First-principles data

## Be2SnSiSb2As2 (P1)
hybrid DFT (HSE06) results
conduction-band effective mass: 0.27 m0

## orthorhombic ordered Cd$_{0.75}$Zn$_{0.25}$S$_{0.25}$Te$_{0.75}$ (Amm2)
B3PW91 results
calculated band gap: 1.19 eV

## rhombohedral Al$_2$Ga$_4$InAs$_7$ (R3m), $\mathrm{V_{As}}^{×}$ defect (site 2 of 7), 42-atom cell
DFT (r2SCAN) results
total magnetic moment per cell: 1 μB
max. atomic spin moment m$_s$: 0.137 μB

## orthorhombic TaZrCrC$_3$ (Imm2), (010) surface, 6.7 Å film
DFT (r2SCAN) results
surface energy: 1.64 J/m^2

## cubic MgLiN (F-43m), (110) surface, 3.5 Å film
GW (G₀W₀@r²SCAN) results
calculated min. direct gap: 2.653 eV
lab value: bulk MgLiN (alloy, Fm-3m): band gap = 3.3 eV

## cubic BiAu$_4$Ba (F-43m)
DFT-PBEsol results
polycrystalline Poisson's ratio ν (Hill average): 0.380

## monoclinic PbCaSr$_2$S$_4$ (P2/m), $\mathrm{V_{S}}^{×}$ defect (next to 1 Ca, 2 Pb and 3 Sr), 32-atom cell, from the pure elements
hybrid DFT (HSE06) results
formation energy E$_f$: 3.81 eV

## monoclinic ordered In$_{0.2}$Ga$_{0.8}$N (Cm), $\mathrm{V_{N}}^{×}$ defect (site 4 of 5), 30-atom cell, from the pure elements
DFT (LDA) results
remark: doubtful: it includes the strain energy of another functional's geometry
formation energy E$_f$: 2.88 eV